formula  symmetry  system  method  remark  result  experiment
trigonal AlGaN2  P3m1  ε_biax = -1.5% in the (0001) plane  DFT-PBEsol  -  static dielectric constant 9.2  -
TiHf2S3Se3  -  2D form  DFT-PBE  -  electron affinity 5.33 eV  -
monoclinic AlInCu2O4  C2/m  -  DFT-PBEsol  without LO-TO splitting  highest zone-center phonon frequency 705 cm-1  -
CdZnSSe  P3m1  +1.12% shear strain between [0001] and [11-20]  HSE06@PBE  -  calculated band gap 1.42 eV  Cd0.5Zn0.5S0.5Se0.5 (wurtzite, P63mc): band gap 2.45 eV (film, 300 K, optical transmission)
4H-tin diselenide  -  -  GW (G₀W₀@LDA)  -  calculated band gap 0.46 eV  SnSe2 (phase not stated): band gap 1.0 eV (single crystal, indirect)
GaAlAsSb  P3m1  -2% biaxial strain in the (0001) plane  MACE-MPA-0+D3(BJ) (machine-learned potential)  -  energy relative to the unstrained cell 8.701 meV/atom; mean in-plane stress, positive in tension -2.784 GPa  -
rhombohedral titanium aluminide  R-3m  -  SCAN  doubtful: it includes the strain energy of another functional's geometry  formation energy -0.22 eV/atom  TiAl (P4/mmm): formation enthalpy -17.4 kcal/mol (298 K)
orthorhombic Mo3WS8  Pmm2  -  MACE-MPA-0+D3(BJ) (machine-learned potential)  -  volume 17.9 Å³/atom  -
HfZrTi2Si2Ge2  Pm  -3% biaxial strain in the (100) plane  DFT-PBE  -  density of states within about 0.4 eV of the Fermi level 0.407 states/eV per atom; energy relative to the unstrained cell 24.20 meV/atom; mean in-plane stress, positive in tension -7.691 GPa  -
cubic Ga4SbP3  P-43m  -  HSE06@PBE  -  calculated band gap 1.04 eV  -
orthorhombic Pb2SnSiGe4  Amm2  ε_biax = -0.75% in the (010) plane  DFT (LDA)  doubtful: the average over energy may be far from the value at the Fermi level itself, and can even change the other way  density of states within about 0.2 eV of the Fermi level 0.059 states/eV per atom  -
orthorhombic Ni7Fe3Mn2  Fmmm  ε_biax = +0.5% in the (001) plane  MACE-MPA-0 (machine-learned potential)  -  energy relative to the unstrained cell 0.687 meV/atom; mean in-plane stress, positive in tension 1.920 GPa  -